Calculated properties

| Compound | Space group | Method | Remark | K_0 [GPa] | experiment |
|---|---|---|---|---|---|
| GaYSr | #139 | PBEsol | - | 35 | - |
| Pt4MoHf | #47 | PBEsol | - | 262 | - |
| Pt2B | Pnnm | PBEsol | - | 254 | - |
| Nb4B2SnSe | #187 | HSE06 | - | 174 | - |
| HgCd3S2Se2 | #25 | PET-OMAD-S (machine-learned potential) | - | 55 | - |
| MgGeTeO6 | #149 | PBEsol | - | 129 | - |
| MgCdZn2S4 | Amm2 | PBEsol | - | 68 | - |
| FePd3 | I4/mmm | SevenNet-l3i5 (machine-learned potential) | - | 170 | FePd3 (atomically ordered cubic (Cu3Au type), Pm-3m): bulk modulus 188 GPa (single crystal, high-pressure single-crystal neutron diffraction) |
| ScHOSe | #11 | MACE-MPA-0+D3(BJ) (machine-learned potential) | - | 76 | - |
| InPdTiMg | #216 | PBEsol | - | 107 | - |
| Hg3SSe2 | Cc | PBEsol | - | 54 | - |
| Zn5Hg2STe6 | #160 | PBEsol | - | 49 | - |
| Y3Sb2S | #164 | MACE-MPA-0 (machine-learned potential) | - | 64 | - |
| RhScAl2S6 | R-3 | PET-OMat-S (machine-learned potential) | - | 78 | - |
| PbBaS2 | #6 | PET-MAD-S 1.6 (machine-learned potential) | - | 35 | - |
| ZnZr2Mg | #123 | HSE06 | - | 85 | - |
| Al5Ag | #164 | PBEsol | - | 89 | - |
| Pt2YCa | #123 | PBEsol | - | 90 | - |
| LaTiAs | P4/nmm | PBEsol | - | 78 | - |
| MoZr2HfN4 | #47 | PBEsol | - | 286 | - |
| La3Y3MgIn2Al3 | Imm2 | PBEsol | - | 57 | - |
| CdPb4Se2Te3 | #160 | GFN1-xTB (tight binding) | - | 77 | - |
| Al2Ga2P3Sb | #8 | GFN1-xTB (tight binding) | - | 69 | - |
| ZnNa4As2 | #166 | PBEsol | - | 23 | - |
| Fe4RuTa | #216 | PBEsol | - | 241 | - |
| MoNiRu | P-6m2 | SevenNet-0 (machine-learned potential) | - | 302 | - |
| AlNi4Y | #65 | PET-OMat-S (machine-learned potential) | - | 140 | - |
| Pd2Ti3 | #139 | PBEsol | - | 147 | - |
| PbGe4SiN8 | R3m | PBEsol | - | 213 | - |
| Ru4Sr2Si3Ge | #38 | PBEsol | doubtful: it relaxed to a cell whose proportions differ from the given one's by over 8% | 92 | - |
| Y6PO12 | #148 | PBEsol | - | 144 | - |
| PdAgH3 | #194 | r2SCAN | - | 78 | - |